First-principles data

| crystal | space group | case | theory | remark | result | experiment |
|---|---|---|---|---|---|---|
| CoAgZn2 | P4/mmm | -0.5% biaxial strain in the (001) plane | PBE | without LO-TO splitting | highest zone-center phonon 228 cm⁻¹ | - |
| alpha-Si3N4 | P31c | -3% biaxial strain in the (0001) plane | PBEsol | - | electron effective mass 0.76 electron masses | Si3N4 (amorphous): electron mass 0.5 m_e (film, approximate value) |
| Ge₅Si₂C₃ | Cm, monoclinic | - | r2SCAN | - | volume 14.1 Å³ per atom | - |
| fluorite-type CuAl₂ | - | at a pressure of 10 GPa | WC | - | density of states within about 0.2 eV of the Fermi level 0.270 states/eV per atom; mean Fermi velocity 11.50 10⁵ m/s | - |
| PbSbAsO₆ | P312, trigonal | biaxial ε∥ = -2.4%, (0001) plane | LDA | - | energy relative to the unstrained cell 15.68 meV/atom; mean in-plane stress, positive in tension -7.739 GPa | - |
| YbH₂ | Pnma, orthorhombic | [100] axis strained by +2%, remaining dimensions unchanged | HSE06 | 4f levels left out | theoretical smallest direct gap 5.083 eV | - |
| ordered InTe₀.₁₂₅S₀.₁₂₅Se₀.₇₅ | R3m, rhombohedral | - | PBEsol+D3(BJ) | doubtful: the gap is so narrow that the bands may be inverted | hole mass (harmonic mean over directions) 0.104 m_e | - |
| TaYO₄ | Imm2, orthorhombic | - | HSE06 | doubtful: it includes the strain energy of another functional's geometry | energy relative to the Pmn21 order -0.001 meV/atom | - |
| Cu₃Ag₂Se₄ | P4̄3m, cubic | biaxial ε∥ = +0.8%, (001) plane | PBEsol | doubtful | density of states within about 0.2 eV of the Fermi level 0.731 states/eV per atom | - |
| rock salt HfN | Fm3̄m, cubic | - | r2SCAN | - | volume 11.5 Å³ per atom | volume 11.53 Å³/atom (diffraction) |
| ordered Sc₀.₇₅Ga₀.₂₅N | P4/mmm, tetragonal | - | PBE+D3(BJ)-ATM | - | bulk modulus 206 GPa | - |
| cubic LaAlO3 | Pm-3m | +1.12% shear strain between [001] and [110] | WC | - | electron effective mass 0.53 electron masses | - |
| ordered Si₀.₅Sn₀.₅ | P6₃mc, hexagonal | - | PBEsol | - | volume 26.9 Å³ per atom | - |
| InLiTe₂ | I4/mcm, tetragonal | - | r2SCAN | - | lowest optical phonon at the zone centre (negative if imaginary) -129.0 cm⁻¹ | - |
| ordered MoS₁.₅Se₀.₅ | P3m1, trigonal | ε_[11̄00] = +1.5%, uniaxial | HSEsol | - | theoretical band gap 1.18 eV | MoS1.5Se0.5 (alloy, P63/mmc): optical gap 1.79 eV (1 layer, photoluminescence) |
| WNbTaC₃ | P6̄2c, hexagonal | - | PET-OMat-S (machine-learned potential) | - | bulk modulus 286 GPa | - |
| Ti₃NbSi₂Ge₂ | Pmmm, orthorhombic | ε_[001] = -1.5%, uniaxial | PBE | - | lattice constant a 3.670 Å; lattice constant b 4.619 Å; lattice constant c 7.421 Å; density 5.781 g/cm³; mean distance to the nearest neighbour 2.602 Å; shortest distance from Ge to its first shell of neighbours 2.605 Å | - |
| CaTiO3 | R3m | - | GW (G0W0@PBE) | - | theoretical smallest direct gap 4.744 eV | CaTiO3 (orthorhombic perovskite, Pnma): smallest direct gap 3.5 eV (Gamma-Gamma, approximate) |
| Nb2O5 | Pmmn | - | SevenNet-l3i5 (machine-learned potential) | - | volume 14.7 Å³ per atom | Nb2O5 (C2/c): volume 11.91 Å³/atom (diffraction) |
| LiH | Fm-3m | +1% biaxial strain in the (001) plane | rev-vdW-DF2 | - | energy relative to the unstrained cell 0.225 meV/atom; mean in-plane stress, positive in tension 0.867 GPa | - |
| SiO2 | P213 | - | MACE-MPA-0 (machine-learned potential) | - | formation energy -2.98 eV per atom | SiO2 (cristobalite): formation enthalpy -909.5 kJ/mol, or -3.142 eV/atom (298 K) |
| TiSrO₃ | R3m, rhombohedral | constrained to the BaTiO₃ lattice | WC | - | theoretical band gap 2.34 eV | unstrained TiSrO3 (cubic perovskite, Pm-3m): band gap 3.2 eV |
| BiSbTe₃ | C2/m, monoclinic | - | PBE+D3 | doubtful | density of states within about 0.2 eV of the Fermi level 0.044 states/eV per atom | - |
| cubic NiO | - | - | rev-vdW-DF2 | not the ground state | density of states within about 0.2 eV of the Fermi level 0.870 states/eV per atom; mean Fermi velocity 3.458 10⁵ m/s; spin polarisation near the Fermi level -18.55 %; largest spin moment on one atom 1.049 μB | ordered moment 1.77 μB (rocksalt (cubic), antiferromagnetic, for Ni) |